{"compound": "rhombohedral Al2B2P3Sb", "space_group": "R3m", "method": "r²SCAN", "atomic volume [A^3/atom]": 17.8}
{"compound": "YNp3Sb4", "space_group": "Pm-3m", "method": "GGA-PBEsol", "atomic volume [A^3/atom]": 28.6}
{"compound": "TiNbRuAl5", "space_group": "P4/mmm", "method": "SOGGA", "atomic volume [A^3/atom]": 15.1}
{"compound": "Na2LaYTe3S", "space_group": "Pm", "method": "GGA-PBEsol", "atomic volume [A^3/atom]": 30.1}
{"compound": "hexagonal cesium nickel bromide (CsNiBr3)", "space_group": "P63/mmc", "method": "GGA-PBEsol", "atomic volume [A^3/atom]": 29.3, "experiment": "volume 29.66 Å³/atom (100 K, diffraction)"}
{"compound": "monoclinic Au4Y3LaGe4", "space_group": "C2/m", "method": "PET-OMAD-S (machine-learned potential)", "atomic volume [A^3/atom]": 21.3}
{"compound": "monoclinic Bi3AsSe2", "space_group": "C2/c", "method": "GGA-PBEsol", "atomic volume [A^3/atom]": 26.9}
{"compound": "tetragonal InBa2O3Br", "space_group": "P4/nmm", "method": "HSE", "atomic volume [A^3/atom]": 20.3}
{"compound": "monoclinic Sn4Pt3", "space_group": "C2/m", "method": "r²SCAN", "atomic volume [A^3/atom]": 20.9}
{"compound": "Rh4CoNi5", "space_group": "C2/m", "method": "GGA-PBEsol", "atomic volume [A^3/atom]": 11.8}
{"compound": "GaSe", "space_group": "Fm-3m", "method": "HISS", "atomic volume [A^3/atom]": 20.2, "experiment": "GaSe (P63/mmc): volume 24.13 Å³/atom (diffraction)"}
{"compound": "cubic ZnIrTaMg", "space_group": "F-43m", "method": "MACE-MPA-0 (machine-learned potential)", "atomic volume [A^3/atom]": 15.9}
{"compound": "monoclinic Ge4N4SO", "space_group": "Cm", "method": "GGA-PBEsol", "atomic volume [A^3/atom]": 14.6}
{"compound": "beta-Sn", "space_group": "I41/amd", "method": "PBEsol+SOC", "atomic volume [A^3/atom]": 27.0, "experiment": "volume 27.05 Å³/atom (diffraction)"}
{"compound": "Tb2Ni2Sn", "space_group": "P4/mbm", "method": "GGA-PBEsol", "atomic volume [A^3/atom]": 18.8}
{"compound": "Ag2SiSSe2", "space_group": "Cmc21", "method": "r²SCAN", "atomic volume [A^3/atom]": 23.3}
{"compound": "orthorhombic SnPtCoU2", "space_group": "Pmc21", "method": "GGA-PBEsol", "atomic volume [A^3/atom]": 19.1}
{"compound": "tetragonal BiAg4Mg4Sb3", "space_group": "I4mm", "method": "GGA-PBEsol", "atomic volume [A^3/atom]": 22.0}
{"compound": "monoclinic CaBa2B2S6", "space_group": "C2/m", "method": "r²SCAN", "atomic volume [A^3/atom]": 24.2}
{"compound": "RhBi2", "space_group": "P21/c", "method": "r2SCAN+D3(BJ)-ATM", "atomic volume [A^3/atom]": 24.5, "experiment": "volume 24.14 Å³/atom (diffraction)"}
{"compound": "monoclinic CuSr2Ge2", "space_group": "C2/m", "method": "GGA-PBEsol", "atomic volume [A^3/atom]": 24.5}
{"compound": "monoclinic Ge2Bi2S2Te3", "space_group": "Cm", "method": "rev-vdW-DF2", "atomic volume [A^3/atom]": 28.6}
{"compound": "rhombohedral Ca3Ba3As4P2", "space_group": "R32", "method": "HSE", "atomic volume [A^3/atom]": 30.7}
{"compound": "triclinic Ag2Y2S2TeSe", "space_group": "P1", "method": "MACE-MPA-0+D3(BJ) (machine-learned potential)", "atomic volume [A^3/atom]": 23.5}